AlY2Si2 [Immm, No. 71], (001) plane strained biaxially by -1% / r2SCAN / lattice constant a: 4.036 Å / lattice parameter b: 5.653 Å / unit cell dimension c: 8.801 Å / ρ: 4.316 g/cm^3 / mean distance to the closest neighbouring atom: 2.668 Å / minimum first-shell distance around Si: 2.385 Å; vs expt.: AlY2Si2 (Immm): a = 4.05, b = 5.748, c = 8.663 Å (single crystal, single-crystal X-ray diffraction, on the paper's own axes)
PtNaPS4 [I4/mcm, No. 140], under 1 GPa pressure / PBEsol (remark: without LO-TO splitting) / highest optical phonon frequency at Γ: 572 cm^-1
Ga3AlAg6Sr2 [P-6m2, No. 187] / r2SCAN / heat of formation: -0.24 eV per atom
SnZrCl6 [R-3] / r2SCAN / heat of formation: -1.73 eV per atom
Ni2Cu3 [P-3m1] / r2SCAN / lowest ω_opt(Γ) (< 0 if imaginary): 86.36 cm^-1
Bi2S3 [R-3c, No. 167] / HSE06 / lattice constant a: 7.227 Å / unit cell dimension c: 18.53 Å / ρ: 6.112 g/cm^3 / mean distance to the closest neighbouring atom: 2.744 Å / minimum first-shell distance around Bi: 2.744 Å / maximum distance from Bi to its first-shell neighbors: 2.897 Å; vs expt.: Bi2S3 (bismuthinite, Pnma): density 6.78 g/cm³
Cu5Au3 [Cmmm, No. 65] / HISS / density of states within about 0.4 eV of the Fermi energy: 0.217 states/eV per atom
TaSiCSn [R3m] / PET-OMat-S (machine-learned potential) (remark: without LO-TO splitting) / highest optical phonon frequency at Γ: 848 cm^-1
IrNbGe [P-6m2, No. 187] / vdW-DF-cx / density of states within about 0.2 eV of the Fermi energy: 0.328 states/eV per atom / Fermi velocity averaged over the Fermi surface: 4.273 10⁵ m/s
Ag2Ca2SeTeF2 [P4mm, No. 99] / optB88-vdW (remark: doubtful: it includes the strain energy of another functional's geometry) / heat of formation: -2.06 eV per atom
Ca2MgO3 [P-3m1] / MACE-MPA-0 (machine-learned potential) / atomic volume: 12.6 Å³/atom
Al4In2Se5S [Cm, No. 8] / PET-OMat-S+D3(BJ) (machine-learned potential) / compression modulus: 24 GPa
TiNb7 [P4/mmm] / r2SCAN (remark: without LO-TO splitting) / highest optical phonon frequency at Γ: 221 cm^-1
LiYTe2 [I41/amd] / HSE06 / heat of formation: -1.50 eV per atom
AlGaS3 [Cc, No. 9] / SCAN+rVV10 / atomic volume: 21.4 Å³/atom
Ag2AuPt3Pd4La2 [Pm, No. 6] / PBEsol / heat of formation: -0.60 eV per atom